Computed values

| Compound | Space group | Functional | Remark | Result | observed |
|---|---|---|---|---|---|
| Ga2 S6 Si1 Sn1 | Fdd2 | DD-RSH-CAM with spin-orbit coupling | - | calculated band gap 2.83 eV | - |
| Ba1 Ge2 O5 | Cmce | DFT (r2SCAN) | - | net magnetic moment 0.00 μB/atom | - |
| Cd1 Cs1 Dy1 Se3 | Cmcm | G0W0 with the Wannier-Mott model (from r²SCAN) | with the binding by the Wannier-Mott model; 4f levels left out | calculated optical gap by G0W0 and the Bethe-Salpeter equation 3.61 eV; energy of the lowest direct exciton by G0W0 and the Bethe-Salpeter equation 3.61 eV | band gap = 2.57 eV (single crystal, (010) face) |
| beta-Ti3Au(111) surface | - | DFT (r2SCAN) | - | surface energy 2.18 J/m2 | - |
| Co2 Si2 Zr1 | I4/mmm | revTPSS | - | density 6.71 g/cm³; states at Fermi level 0.43 per eV per atom | - |
| Al2 As1 Cu1 Se2 | I-4m2 | r²SCAN+rVV10 | - | bulk modulus 76 GPa | - |
| Fe2MnAl | I4/mmm | DFT (r2SCAN) | - | net magnetic moment 0.00 μB/atom | Fe2MnAl (Fm-3m): saturation moment per atom = 0.3425 μB (2 K, spontaneous magnetization) |
| Mo1 Ta1 Ti1 | I4mm | DFT (r2SCAN) | - | formation energy -0.07 eV/atom | - |